Computed values

We ran GGA-PBEsol on ordered Ge2.5Si0.5C (space group R3m) (+2% equibiaxial strain in (0001), other strain components zero) and found that its ⟨d_NN⟩ is 2.138 Å, its minimum distance from C to its nearest neighbors is 1.987 Å and its longest C bond length in the first coordination shell is 2.190 Å.
When AlCu7 (space group R-3m) ((11-20) in-plane biaxial strain of -0.8%) is calculated with GFN1-xTB (tight binding), the V/N is 14.8 Å³ per atom.
When Al2YLaO6 (space group I-42m) is calculated with r2SCAN+D3(BJ) (remark: doubtful), the directional harmonic mean hole mass ⟨1/m_h*⟩⁻¹ is 1.120 m₀.
When Hf4SO7 (space group P1) is calculated with LDA (remark: doubtful), the directional harmonic mean hole mass ⟨1/m_h*⟩⁻¹ is 1.624 m₀.
When SnSiSe4 (space group C2) is calculated with HSE06@PBE, the computed band gap is 1.79 eV.
When ordered Sc0.75Al0.25N (space group C2/m) is calculated with HSE03, the computed smallest direct gap is 2.244 eV.
We ran GGA-PBEsol on NaPSeTe (space group P3m1) and found that its ρ_calc is 3.495 g cm⁻³, its ⟨d_NN⟩ is 2.565 Å, its a is 4.451 Å, its c is 7.215 Å and its average distance from the P site to its 4 nearest neighbors is 2.556 Å.
We ran r²SCAN on CuPt (space group P4/mmm) (at 6 GPa) (remark: doubtful) and found that its density of states within about 0.2 eV of the Fermi energy is 0.807 states/eV per atom.
When CdSnPbTe3 (space group I4mm) is calculated with GGA-PBE, the density of states within about 0.2 eV of the Fermi energy is 0.158 states/eV per atom.
We ran GGA-PBE on ordered In0.5Al0.5 (space group R-3m) and found that its ρ_calc is 5.284 g cm⁻³, its ⟨d_NN⟩ is 3.151 Å, its a is 3.166 Å, its c is 15.40 Å and its average distance from the In site to its 12 nearest neighbors is 3.159 Å.
We ran PET-MAD-S 1.6 (machine-learned potential) on β-germanium nitride (space group P6_3/m) (-1% strain applied along the [0001] axis) and found that its strain energy is 1.603 meV per atom and its longitudinal stress in uniaxial tension (+) or compression (−) is -4.035 GPa.
When MnCuSb (space group I-4m2) (-1.5% strain applied along the [100] axis) is calculated with PET-OMat-S (machine-learned potential), the strain energy is 0.980 meV per atom and the longitudinal stress in uniaxial tension (+) or compression (−) is -1.105 GPa.
When Pb5HfC3Ge3 (space group P3m1) (under an applied pressure of 2 GPa) is calculated with GGA-PBEsol, the density of states within about 0.4 eV of the Fermi energy is 0.462 states/eV per atom.
We ran GGA-PBE on TaLi2SbO6 (space group P4/m) and found that its elastic stiffness c33 is 445.5 GPa and its elastic stiffness c44 is 71.04 GPa.
When CrHfC2 (space group P4/mmm) is calculated with MACE-MPA-0 (machine-learned potential) (remark: not the ground state), the formation energy per atom is -0.26 eV atom⁻¹.
When willemite-II Si3N4 (space group I-43d) (at 12 GPa) is calculated with GGA-PBE, the computed smallest direct gap is 4.429 eV. Experiment gives Si3N4 (cubic spinel, Fd-3m) at ambient pressure a band gap of 4.8 eV (powder, soft X-ray absorption and emission spectroscopy).